DFT results

1. rhombohedral MgSnCl6 (#148): DFT (r2SCAN) volume 23.8 Å³ per atom
2. Zn2HgGe3As6 (C2): hybrid DFT (HSE06) volume 23.6 Å³ per atom
3. tetragonal Tl2MnSnS4 (#121): r2SCAN+rVV10 volume 24.7 Å³ per atom
4. orthorhombic CsMg2Cd2As3 (#47): PBEsol+D3(BJ) volume 24.7 Å³ per atom
5. orthorhombic IrInS (#31): DFT-PBEsol volume 17.9 Å³ per atom
6. monoclinic La3YO6 (#8): DFT (r2SCAN) volume 15.7 Å³ per atom
7. orthorhombic Ga3AlPBi3 (#38): PET-OMat-S (machine-learned potential) volume 30.3 Å³ per atom
8. orthorhombic SrScAgSe3 (#63): MACE-MPA-0+D3(BJ) (machine-learned potential) volume 23.0 Å³ per atom
9. In2Ga2N3Sb (R3m), at 8 GPa: r2SCAN+SOC volume 16.1 Å³ per atom
10. cubic Ba3AsBr3 (#221): DFT (r2SCAN) volume 41.4 Å³ per atom
11. hexagonal BaRh3Sn2 (#191): DFT (r2SCAN) volume 21.1 Å³ per atom
12. YNiSi (P4/nmm): PET-OMat-S (machine-learned potential) volume 17.7 Å³ per atom
13. A15 V3Si (Pm-3n), +1.6% uniaxial strain along [111]: rev-vdW-DF2 volume 12.9 Å³ per atom; vs experiment: unstrained V3Si (Pm-3n): volume = 13.03 Å³/atom (diffraction)
14. rhombohedral ordered In0.2Al0.8N (#166), (0001) biaxial strain, ε = -1.6%: DFT (r2SCAN) volume 8.8 Å³ per atom
15. PdIn2 (I4/mcm): DFT-PBEsol volume 20.0 Å³ per atom
16. orthorhombic In3AlN2Sb2 (#25): DFT (r2SCAN) volume 22.3 Å³ per atom
17. SnSi3 (Cmcm): AM05 volume 23.2 Å³ per atom
18. rhombohedral Ga2Al2PSb3 (#160): PET-OMat-S (machine-learned potential) volume 27.8 Å³ per atom
19. tetragonal Sr2SeF2 (#139): DFT (r2SCAN) volume 20.6 Å³ per atom
20. BaPtCuGe2 (I-4m2): r2SCAN+SOC volume 21.6 Å³ per atom
21. L12 Ni3Si, +1% [110] uniaxial strain: PET-OMAD-S (machine-learned potential) volume 10.4 Å³ per atom
22. TlSiO3 (P-31m): DFT-PBEsol volume 14.6 Å³ per atom
23. tetragonal GaAl4N2P3 (#119): SG4 volume 15.5 Å³ per atom
24. orthorhombic Sc4CS2 (#65): r2SCAN+SOC volume 18.4 Å³ per atom